When NbC (Fm-3m) is measured, the volume is 11.16 Å³/atom (diffraction). rock salt NbC was studied in DFT-HSE06, where its atomic volume equals 11 A^3/atom.

Experiment gives La3Te4 (I-43d) a volume of 31.88 Å³/atom (diffraction). Within vdW-DF3-opt2, Th3P4-type La<sub>3</sub>Te<sub>4</sub> is found to have an atomic volume of 32 A^3/atom.

Within revPBE, cubic Laves phase Al<sub>2</sub>Gd is found to have an atomic volume of 21 A^3/atom.

Measurements on ZnTm2BaO5 (Pnma) find a volume of 13.57 Å³/atom (diffraction). Within revPBE, ZnTm<sub>2</sub>BaO<sub>5</sub> (space group Pnma) is found to have an atomic volume of 14 A^3/atom.

Experiment gives Ag6Mo10O33 (P-1) a volume of 13.71 Å³/atom (diffraction). Within r2SCAN0, Ag6Mo10O33 (space group P-1) is found to have an atomic volume of 13 A^3/atom.

As measured, TaRh3 (Pm-3m) has a volume of 14.38 Å³/atom (diffraction). Within LAK, L12 TaRh3 (space group Pm-3m) is found to have an atomic volume of 15 A^3/atom.

Experimentally, Hg3Se2Br2 (C2/m) has a volume of 28.79 Å³/atom (diffraction). Hg<sub>3</sub>Se<sub>2</sub>Br<sub>2</sub> (space group C2/m) was studied in MS2, where its atomic volume equals 30 A^3/atom.

Experiment gives SnTiNi2 (Fm-3m) a volume of 14.11 Å³/atom (diffraction). full-Heusler SnTiNi<sub>2</sub> was studied in DFT-r2SCAN, where its atomic volume equals 14 A^3/atom.

Measurements on AgPdI3O9 (P-1) find a volume of 15.61 Å³/atom (173 K, diffraction). triclinic AgPdI₃O₉ (space group #2) was studied in PBE+D3, where its atomic volume equals 16 A^3/atom.

Experimentally, La3Se4 (I-43d) has a volume of 26.56 Å³/atom (diffraction). Within revTPSS, La<sub>3</sub>Se<sub>4</sub> (space group I-43d) is found to have an atomic volume of 26 A^3/atom.

When MoNa2O4 (Fd-3m) is measured, the volume is 13.50 Å³/atom (298 K, diffraction). cubic MoNa<sub>2</sub>O<sub>4</sub> was studied in r2SCANh, where its atomic volume equals 13 A^3/atom.

When Cu3Ba2O4Cl2 (I4/mmm) is measured, the volume is 19.10 Å³/atom (diffraction). Cu<sub>3</sub>Ba<sub>2</sub>O<sub>4</sub>Cl<sub>2</sub> (space group I4/mmm) was studied in HSE06+D3, where its atomic volume equals 18 A^3/atom.

In the lab, HfGeO4 (I41/a) shows a volume of 10.34 Å³/atom (diffraction). Within RPBE, HfGeO4 (space group I41/a) is found to have an atomic volume of 11 A^3/atom.

As measured, BaSi2O5 (Pnma) has a volume of 15.05 Å³/atom (diffraction). sanbornite (BaSi<sub>2</sub>O<sub>5</sub>) was studied in RPBE, where its atomic volume equals 16 A^3/atom.

When Ba2GdNbO6 (I4/m) is measured, the volume is 15.33 Å³/atom (diffraction). Ba2GdNbO6 (space group I4/m) was studied in DFT-HSE06, where its atomic volume equals 15 A^3/atom.

In the lab, Ti3O5(OH)2 (C2/m) shows a volume of 11.31 Å³/atom (300 K, diffraction). Ti3O5(OH)2 (space group C2/m) was studied in revPBE+D3, where its atomic volume equals 12 A^3/atom.

LaTe3 (space group Cmcm) was studied in B3LYP (remark: it relaxed far from the starting structure), where its atomic volume equals 44 A^3/atom.

As measured, Bi2Ge3O9 (P63/m) has a volume of 14.86 Å³/atom (diffraction). Within B3LYP, Bi<sub>2</sub>Ge<sub>3</sub>O<sub>9</sub> (space group P6<sub>3</sub>/m) is found to have an atomic volume of 16 A^3/atom.

In the lab, CsSmCdSe3 (Cmcm) shows a volume of 31.66 Å³/atom (153 K, diffraction). Within revTPSS, CsSmCdSe3 (space group Cmcm) is found to have an atomic volume of 33 A^3/atom.

In the lab, Bi12SiO20 (I23) shows a volume of 15.63 Å³/atom (diffraction). sillenite Bi<sub>12</sub>SiO<sub>20</sub> was studied in DFT-r2SCAN, where its atomic volume equals 16 A^3/atom.

In experiments on Al3Ta (I4/mmm), the volume is 15.75 Å³/atom (293 K, diffraction). D022 Al<sub>3</sub>Ta was studied in DFT-r2SCAN, where its atomic volume equals 16 A^3/atom.

In experiments on SrSO4 (Pnma), the volume is 12.83 Å³/atom (diffraction). celestine (SrSO4) (space group Pnma) was studied in rVV10, where its atomic volume equals 13 A^3/atom.

Experiment gives RhSb3 (Im-3) a volume of 24.59 Å³/atom (diffraction). skutterudite RhSb<sub>3</sub> was studied in DFT-PBEsol, where its atomic volume equals 25 A^3/atom.

When ZnBa2Si2O7 (C2/c) is measured, the volume is 14.81 Å³/atom (293 K, diffraction). Within revPBE+D3, ZnBa<sub>2</sub>Si<sub>2</sub>O<sub>7</sub> (space group C2/c) is found to have an atomic volume of 15 A^3/atom.

In the lab, Zn4Si2O7(OH)2·H2O (Imm2) shows a volume of 11.48 Å³/atom (diffraction). hemimorphite (Zn<sub>4</sub>Si<sub>2</sub>O<sub>7</sub>(OH)<sub>2</sub>·H<sub>2</sub>O) was studied in DFT-HSE06, where its atomic volume equals 12 A^3/atom.

In the lab, ZrCl4 (P2/c) shows a volume of 27.82 Å³/atom (diffraction). ZrCl<sub>4</sub> (space group P2/c) was studied in r2SCAN+rVV10, where its atomic volume equals 27 A^3/atom.

In experiments on NiF2 (P42/mnm), the volume is 11.12 Å³/atom (diffraction). rutile NiF<sub>2</sub> was studied in PET-OMATPES (a learned potential that was trained on r2SCAN), at its own relaxed structure and not DFT's, where its atomic volume equals 11 A^3/atom.

Experimentally, CoBaF4 (Cmc21) has a volume of 15.02 Å³/atom (diffraction). Within DFT-r2SCAN, CoBaF<sub>4</sub> (space group Cmc2<sub>1</sub>) is found to have an atomic volume of 15 A^3/atom.

In experiments on TiCoSn (F-43m), the volume is 18.08 Å³/atom (diffraction). Within r2SCAN+D4, TiCoSn (space group F-43m) is found to have an atomic volume of 17 A^3/atom.

When Pd2Si (P-62m) is measured, the volume is 13.94 Å³/atom (diffraction). Within DFT-PBE, Pd<sub>2</sub>Si (space group P-62m) is found to have an atomic volume of 14 A^3/atom.

In the lab, Nb (Im-3m) shows a volume of 18.56 Å³/atom (diffraction). bcc Nb was studied in AM05, where its atomic volume equals 17 A^3/atom.

Experiment gives LaS (Fm-3m) a volume of 25.08 Å³/atom (diffraction). Within PET-OMATPES (a learned potential that was trained on r2SCAN), at its own relaxed structure and not DFT's, rock salt LaS (space group Fm-3m) is found to have an atomic volume of 25 A^3/atom.